orthorhombic BaSO4 (space group Pnma) was studied in LDA, where its aggregate shear modulus equals 18.8 GPa, its effective isotropic Young modulus Y equals 51.5 GPa, its orientation-averaged Poisson's ratio equals 0.374, its stiffness matrix element C11 equals 113 GPa, its stiffness matrix element C12 equals 61.7 GPa and its stiffness matrix element C13 equals 41.7 GPa. Measurements on it find a shear modulus of 22.3 GPa (barite, isotropic polycrystal average), a Young's modulus of 57.8 GPa (barite, polycrystal, natural massive barite) and a Poisson's ratio of 0.31 (barite, isotropic polycrystalline average).
Within r2SCAN, tetragonal BiOBr (space group P4/nmm) (remark: the highest polar mode's) is found to have an ωTO(Γ) of 476 1/cm.
rhombohedral Bi2Te3 (space group R-3m) was studied in BLYP (remark: it relaxed far from the starting structure; of the electrons alone, at long wavelengths), where its refractive index equals 3.45 and its birefringence equals 2.48. In experiments on it, the refractive index is 9 (at 15000 nm).
Within r2SCAN+D3, orthorhombic Sb2Se3 (space group Pnma) (remark: the highest of several in any direction) is found to have a LO(Γ) frequency of 232 1/cm.
D022 VPt3 (space group I4/mmm) was studied in r2SCANh (remark: in its own antiferromagnetic order), where its total magnetic moment per atom equals 0.00 Bohr magnetons per atom. Experimentally, it has a saturation moment per atom of 0.025 μB (4.2 K, high-field magnetization to 150 kOe).
Ti5Si3 (space group P63/mcm) was studied in r2SCAN+D3, where its stiffness matrix element C33 equals 298 GPa, its stiffness matrix element C44 equals 107 GPa and its stiffness matrix element C66 equals 96.5 GPa. In experiments on it, the C33 is 268 GPa (hexagonal Ti5Si3, 298 K), the C44 is 93 GPa (hexagonal Ti5Si3, 298 K) and the C66 is 89.3 GPa (single crystal, rectangular parallelepiped resonance).
monoclinic B4C (space group Cm) was studied in vdW-DF-cx, where its mean atomic volume equals 7.3 Å³/atom.
LiNO3 (space group R-3c) was studied in vdW-DF2, where its lattice parameter along the a axis equals 4.753 angstrom and its c-axis lattice parameter equals 15.321 angstrom. Measurements on it find a = 4.692, c = 15.206 Å (calcite type (NaNO3 structure), hexagonal cell, 293 K).
monoclinic Sb2O5 (space group C2/c) was studied in r2SCAN0, where its calculated Eg (direct) equals 3.85 eV.
Within r2SCAN+D4, KAg2SbS4 (space group I-42m) is found to have a mean atomic volume of 24.8 Å³/atom. In the lab, it shows a volume of 25.01 Å³/atom (diffraction).
Within r2SCAN+rVV10, orthorhombic CsPbI2Br (space group Pnma) is found to have an energy required to separate the solid into free neutral atoms of 2.93 eV atom⁻¹.
orthorhombic Ba2GdInTe5 (space group Cmc2_1) was studied in HSE06, where its calculated Eg (direct) equals 1.40 eV.
orthorhombic Ba2SiO4 was studied in r2SCAN+D3, where its lattice parameter along the a axis equals 7.499 angstrom, its unit cell dimension b equals 5.774 angstrom and its c-axis lattice parameter equals 10.201 angstrom. When Ba2SiO4 (Pnma) is measured, a = 7.507, b = 5.811, c = 10.22 Å (powder XRD, on the paper's own axes).
β-GeS2 was studied in vdW-DF2, where its lattice parameter along the a axis equals 6.995 angstrom, its unit cell dimension b equals 16.780 angstrom, its c-axis lattice parameter equals 11.699 angstrom and its angle β between lattice vectors a and c equals 91.58 deg. Experiment gives GeS2 (P21/c) a = 6.695, b = 16.037, c = 11.423 Å (monoclinic layered, single crystal, 300 K, single-crystal X-ray diffraction, on the paper's own axes).
Within r2SCAN+rVV10 with independent particles and HSE06's gap, at 589 nm, NaCl-type BaSe (lattice parameters and atomic positions from r2SCAN+rVV10) is found to have a refractive index of 2.31 and a birefringence of 0.000. In experiments on it, the refractive index is 2.268 (B1, at 589 nm).
Within HSEsol, UN (space group Fm-3m) is found to have a total magnetic moment per atom of 0.12 Bohr magnetons per atom.